[HSE06 hybrid DFT] MnNiCl2I2 in Cm: maximum site-projected spin moment = 4.538 μ_B
[AM05] Ca2TiMnO6 in P4/mmm (remark: not the ground state): maximum site-projected spin moment = 2.458 μ_B
[GGA-PBEsol] orthorhombic MnCoPtCu in Pmmm, #47: maximum site-projected spin moment = 3.206 μ_B
[GGA-PBEsol] ScFeCl6, two-dimensional (2D) nanosheet: maximum site-projected spin moment = 3.843 μ_B
[PBE+U] tetragonal CsRbNi2F8 in P4/nmm, #129: maximum site-projected spin moment = 2.300 μ_B
[r2SCAN meta-GGA] tetragonal Na4CuCrF8 in P4/mmm, #123: maximum site-projected spin moment = 3.550 μ_B
[PBE+U] tetragonal BiFeO3: maximum site-projected spin moment = 4.092 μ_B; vs measured: BiFeO3 (R3c): ordered moment = 3.8 μB (for Fe, approximate)
[r2SCAN meta-GGA] monoclinic Pb2CoVO6 in C2/m, #12: maximum site-projected spin moment = 2.940 μ_B
[HSE06 hybrid DFT] Ta3CrSe8, two-dimensional (2D) nanosheet (remark: doubtful): maximum site-projected spin moment = 2.552 μ_B
[GGA-PBEsol] monoclinic Hf2TiVO8 in Cm, #8, -2.25% uniaxial strain along [001], other dimensions held: maximum site-projected spin moment = 0.909 μ_B, energy difference ΔE with respect to the unstrained lattice = 6.159 meV/atom, uniaxial stress (tension positive) = -6.450 GPa
[PBE+U] tetragonal LiCoNiF6 in P42nm, #102: maximum site-projected spin moment = 3.260 μ_B
[DFT-LDA] CdCoF4 in P4/mmm: maximum site-projected spin moment = 2.564 μ_B
[HSE06 hybrid DFT] β-Cu2As2O7 (remark: not the ground state): maximum site-projected spin moment = 0.778 μ_B
[r2SCAN meta-GGA] tetragonal Sr2Ca2V3O10 in I4/mmm, #139: maximum site-projected spin moment = 1.030 μ_B
[PBE+U] Mg4ScCrO7 in P63/mmc: maximum site-projected spin moment = 3.000 μ_B
[GGA-PBEsol] CoBr2, two-dimensional (2D) nanosheet, -1.5% biaxial strain in its plane: maximum site-projected spin moment = 2.372 μ_B, energy difference ΔE with respect to the unstrained lattice = 3.103 meV/atom, mean in-plane 2D stress (positive = tensile) = -0.843 N/m
[PBE+U] ilmenite-type MnGeO3, +2.4% biaxial strain in the (0001) plane: maximum site-projected spin moment = 4.507 μ_B; vs measured: unstrained MnGeO3 (R-3): ordered moment = 4.6 μB (for Mn, 4.2 K, time-of-flight neutron powder diffraction)
[HSEsol] trigonal Cu2CdSnO4 in P-3m1, #164, at 20 GPa: maximum site-projected spin moment = 0.184 μ_B
[LAK] tetragonal Eu2ZrTiO6 in P4/mmm, #123: maximum site-projected spin moment = 6.431 μ_B
[HSEsol] cubic Fe3O4 in F-43m, #216: maximum site-projected spin moment = 3.802 μ_B; vs measured: Fe3O4 (Fd-3m): ordered moment = 3.82 μB (single crystal, for Fe, 298 K, A (tetrahedral) site, 1.2% Ti, room temperature uncertain)
[PBE+U] tetragonal LiCoTaO4 in P4322, #95: maximum site-projected spin moment = 2.700 μ_B
[HSEsol] tetragonal La2RuAlO6 in P4/mmm, #123: maximum site-projected spin moment = 0.759 μ_B
[r2SCAN meta-GGA] NaCrO2 in C2/m, on the lattice of CuCrO2: maximum site-projected spin moment = 2.755 μ_B
[r2SCAN meta-GGA] Ba3CoSb2O9 in P63/mmc: maximum site-projected spin moment = 2.700 μ_B; vs measured: ordered moment = 1.35 μB (6-layer polytype, for Co, 2.3 K, powder neutron diffraction)
[GGA-PBE] orthorhombic Y3Mn3Ga in Cmcm, #63: maximum site-projected spin moment = 2.260 μ_B
[PBE+U] trigonal Ag2CrF6 in P-3m1, #164: maximum site-projected spin moment = 2.860 μ_B
[GGA-PBE] tetragonal Co9HgTlPb in I4mm, #107: maximum site-projected spin moment = 1.770 μ_B
[GGA-PBE] Sc5Ni4Ge2Si4 in Immm: maximum site-projected spin moment = 0.000 μ_B
[GGA-PBEsol] rhombohedral EuO in R3m, #160 (remark: not the ground state): maximum site-projected spin moment = 6.489 μ_B; vs measured: EuO (rock salt, Fm-3m): ordered moment = 6.9 μB (for Eu)
[r2SCAN+rVV10] orthorhombic MnHfO2Br2 in Cmm2, #35: maximum site-projected spin moment = 4.480 μ_B
[PBE+U] orthorhombic CrAsO4F in Pnma, #62: maximum site-projected spin moment = 2.180 μ_B
[PBE+U] tetragonal Sr2CoAu2O6 in I4/mmm, #139: maximum site-projected spin moment = 2.390 μ_B